CN₃NbZr₃ [No. 38] by HSE06 hybrid DFT => calculated bandgap energy 0.00 eV
Co-Pt-Al compound Co₃Pt₂Al₃ [No. 166] by DFT (PBEsol) => magnetic moment per atom 0.54 μB/atom
Mn-Ru-Ga compound MnRu₂Ga [No. 166], +1.5% equibiaxial strain in (101̄0), other strain components zero by PBEsol+DMFT => maximum PM-phase persistent d-shell moment 2.925 μB, instantaneous d-shell moment (maximum over sites) 3.235 μB
Mg3In2O6 [R3m] by DFT (PBEsol) => bulk modulus 129 GPa
Fe2PtAl3 [P4/mmm] by LAK => magnetic moment per atom 0.62 μB/atom
potassium tantalum selenide KTaSe₂ [No. 194] by HSE06 hybrid DFT => calculated minimum direct band gap 1.525 eV, directional harmonic mean hole mass ⟨1/mh*⟩⁻¹ 0.501 m_0
Cs-Rb-Pb-Sn compound CsRb₃Pb₂Sn₂ [No. 6] by PET-OMAD-S (machine-learned potential) => formation energy -0.14 eV/atom
hafnium zirconium oxide Hf₃ZrO₈ [No. 115], -3% equibiaxial strain in (001), other strain components zero by GLLB-SC => effective mass of electrons 1.13 m_0
Cd₂Hg₂S₃Se₃Zn₂ [No. 1], P1 ordered phase, 56% dissimilar pairs by r2SCAN meta-GGA => formation energy -0.61 eV/atom
Hf-In compound Hf₃In₅ [No. 47] by HSE06 hybrid DFT => calculated bandgap energy 0.00 eV
Nb3VAu2 [C2/m] by DFT (PBEsol) => density of electronic states g(E) within roughly 0.4 eV on either side of the Fermi level 0.711 states/eV per atom, highest Γ-point phonon frequency of the simulation cell 259.8 cm-1, energy relative to the Amm2 ordering -0.073 meV per atom
S [P-1], at 1 GPa by rev-vdW-DF2 => lattice parameter a 5.236 Å, b lattice parameter 9.510 Å, cell length c 14.09 Å, mass per unit volume 2.212 g/cc, mean nearest-neighbour (NN) spacing 2.067 Å; vs experiment: S (rhombic α, Fddd) at ambient pressure: density = 2.07 g/cm³ (293 K)
barium strontium iridium oxide Ba₂SrIrO₆ [No. 225] by MS2 (remark: doubtful: the gap is so narrow that the bands may be crossed or inverted) => calculated bandgap energy 0.12 eV
ZnNbF6 [Fm-3m] by PET-MAD-S 1.6 (machine-learned potential) => bulk modulus 88 GPa
Au₄Ba₂S₅SeSn₂Te₂ [No. 1] by DFT (PBEsol) => calculated minimum direct band gap 0.788 eV
Bi₂Se₃ (bismuth(III) selenide) [No. 159], +2% equibiaxial strain in (101̄0), other strain components zero by r2SCAN meta-GGA (remark: doubtful) => directional harmonic mean hole mass ⟨1/mh*⟩⁻¹ 1.232 m_0; vs experiment: unstrained Bi2Se3 (R-3m): hole mass = 0.12 m_e
Co-Pt-Cu compound Co₃Pt₄Cu [No. 123] by vdW-DF-cx => magnetic moment per atom 0.87 μB/atom
Ag-Cu-In compound AgCu₃In [No. 2] by PET-OMat-S (machine-learned potential) => formation energy 0.04 eV/atom
lead platinum nitride PbPtN [No. 131] by r2SCAN meta-GGA => mass per unit volume 11.91 g/cc, mean nearest-neighbour (NN) spacing 2.181 Å, lattice parameter a 3.757 Å
Ti-Co-Pt-Al compound TiCo₂PtAl₂ [No. 38], same cell size and shape as TiCo₂NiAl₂ by MS-B86bl => magnetic moment per atom 0.31 μB/atom
Cu₂CdSnSe₄ (copper cadmium tin selenide) [No. 25] by MVS (remark: doubtful: the gap is so narrow that the bands may be crossed or inverted) => calculated minimum direct band gap 0.051 eV; vs experiment: Cu2CdSnSe4 (I-42m): band gap = 0.96 eV
strontium tin oxide Sr₆SnO₈ [No. 225] by DFT (PBEsol) => effective mass of electrons 0.38 m_0
CuPtF6 [P-1] by DFT (PBEsol) => lattice parameter a 4.959 Å, b lattice parameter 4.964 Å, cell length c 9.573 Å, mass per unit volume 6.287 g/cc, mean nearest-neighbour (NN) spacing 1.939 Å; vs experiment: a = 4.952, b = 4.985, c = 9.624 Å (single crystal, X-ray diffraction, on the paper's own axes)
cubic perovskite BaMoO3 [Pm-3m] by WC => density of electronic states g(E) within roughly 0.2 eV on either side of the Fermi level 0.376 states/eV per atom, shear modulus (VRH average) 101.4 GPa, Young's modulus E in the Hill approximation 259.8 GPa, c11 360.1 GPa, c12 116.5 GPa, c44 89.72 GPa; vs experiment: shear modulus = 94 GPa (cubic perovskite)
Hf-Pd-Sn compound HfPd₄Sn₃ [No. 166], same cell size and shape as HfPd₄Al₃ by WC => density of electronic states g(E) within roughly 0.2 eV on either side of the Fermi level 0.387 states/eV per atom
Ru-Co compound Ru₃Co [No. 25] by DFT-LDA => density of electronic states g(E) within roughly 0.2 eV on either side of the Fermi level 1.110 states/eV per atom, mean magnitude of the group velocity on the Fermi surface 3.584 10⁵ m/s, largest local magnetic moment (spin contribution) 0.002 μB
Mn4Pd3Ni [I4/mmm] by HSE12s => magnetic moment per atom 2.37 μB/atom
zirconium titanium germanide Zr₂TiGe₂ [No. 127] by WC => density of electronic states g(E) within roughly 0.2 eV on either side of the Fermi level 1.022 states/eV per atom
Li2HgSiS3Se [Cm], Cm order with 50% unlike pairs by vdW-DF-C09 (remark: doubtful: it includes the strain energy of another functional's geometry) => formation energy -0.94 eV/atom
Co-Pd-Fe-Ni compound Co₆Pd₂FeNi [No. 38] by DFT (PBEsol) => magnetic moment per atom 1.39 μB/atom
iron nickel silicide Fe₂Ni₉Si [No. 123] by mBEEF => density of electronic states g(E) within roughly 0.4 eV on either side of the Fermi level 0.589 states/eV per atom, electron spin polarization in an energy window around EF -52.84 %, largest local magnetic moment (spin contribution) 3.177 μB
Mn2FeNi2CoAl2 [P-4m2] by DFT (PBEsol) => c13 161.8 GPa, c33 262.0 GPa, c44 150.3 GPa, largest local magnetic moment (spin contribution) 2.900 μB, Poisson's ratio (Voigt–Reuss–Hill average) 0.287, longitudinal wave speed cL in a polycrystal 6.728 km/s